SnSTe (P3m1, No. 156)
functional: SCAN
density of states within about 0.2 eV of the Fermi level: 0.266 states/eV per atom

Fe3Ni5 (R-3m, No. 166), biaxially strained by -0.8% in the (0001) plane
functional: PBEsol
density of states within about 0.2 eV of the Fermi level: 0.886 states/eV per atom
spin polarisation near the Fermi level: -43.16 %
largest spin moment on one atom: 2.438 μB
energy relative to the unstrained cell: 2.056 meV/atom
mean in-plane stress, positive in tension: -3.697 GPa

Ti4Ru (I4/m, No. 87)
functional: LDA
density of states within about 0.2 eV of the Fermi level: 1.371 states/eV per atom

Rb3NbO4 (I-42m, No. 121), (100)-plane biaxial strain: +4.5%, cell clamped out of plane
functional: SCAN
remark: doubtful
hole mass (harmonic mean over directions): 5.110 m_e

Ba4Zr3Se10 (I4/mmm, No. 139)
functional: HSE06
theoretical band gap: 0.69 eV

Cd3Be5S4Se4 (P3m1), at 4 GPa
functional: PBEsol
theoretical band gap: 0.63 eV

ScOs2 (Fd-3m, No. 227)
functional: HISS
density of states within about 0.2 eV of the Fermi level: 0.686 states/eV per atom
elastic constant C11: 228.9 GPa
elastic constant C12: 289.9 GPa
elastic constant C44: 74.46 GPa

HfZr3Si2C6 (P3m1)
functional: rMS-RPBEl
theoretical band gap: 0.79 eV

YSb2O4Cl (P4/mmm)
functional: HSE06
theoretical band gap: 1.70 eV

Mn2PtAl3 (Pmmm), spins 90° spiral
functional: LDA
density of states within about 0.4 eV of the Fermi level: 0.637 states/eV per atom
largest spin moment on one atom: 1.642 μB

CrRh3 (Pm-3m), spins tetrahedral
functional: PBEsol
magnetic moment: 0.00 μB per atom

SiO2 (P1), -1% uniaxial strain along [100]
functional: GLLB-SC
theoretical smallest direct gap: 10.45 eV
observed: unstrained SiO2 (P42/mnm): optical gap 8.75 eV (single crystal, 290 K, optical absorption threshold)

manganese hexafluorotitanate (MnTiF6) (P-1, No. 2), biaxially strained by -3% in the (010) plane
functional: HSE12s
largest spin moment on one atom: 4.450 μB

ZnMg4Se2Te3 (C2/m, No. 12)
functional: HSE06
theoretical smallest direct gap: 1.562 eV

OsGa2 (Fddd, No. 70)
functional: r2SCAN
bulk modulus: 203 GPa

NaBiSTe (R3m, No. 160)
functional: optPBE-vdW
remark: without LO-TO splitting
highest zone-center phonon: 192 cm⁻¹

lanthanum diantimonide (LaSb2) (P4/nmm, No. 129)
functional: PBEsol
volume: 29.2 Å³ per atom

Mo3SSe5 (Cm, No. 8), (001)-plane biaxial strain: +1.5%, cell clamped out of plane
functional: r2SCAN+D3(BJ)
hole mass (harmonic mean over directions): 0.886 m_e
energy relative to the unstrained cell: 3.252 meV/atom
mean in-plane stress, positive in tension: 1.854 GPa

Ga6As3P2Sb (Cm, No. 8), ε_[001] = +1%, uniaxial
functional: r2SCAN
lattice constant a: 6.952 Å
lattice constant b: 12.00 Å
lattice constant c: 7.076 Å
density: 4.937 g/cm³
mean distance to the nearest neighbour: 2.426 Å
shortest distance from As to its first shell of neighbours: 2.359 Å

Na2VS2F (C2/m, No. 12)
functional: HSE06
magnetic moment: 0.00 μB per atom

rubidium lithium molybdate (RbLiMoO4) (P31c, No. 159), at the lattice parameters of RbLiCrO4
functional: HSE06
mean distance to the nearest neighbour: 1.925 Å
mean distance from the Mo site to its 4 nearest neighbours: 1.751 Å

LiGa2PSe2 (I-4m2, No. 119)
functional: PBEsol
remark: without LO-TO splitting
highest zone-center phonon: 394 cm⁻¹

La4CuAg5 (Amm2)
functional: PET-MAD-S 1.6 (machine-learned potential)
bulk modulus: 56 GPa

In5AlN3As3 (P3m1, No. 156), strained +4.5% in shear between [0001] and [11-20]
functional: PET-OMat-S (machine-learned potential)
energy relative to the unstrained cell: 2.858 meV/atom
shear stress: 1.000 GPa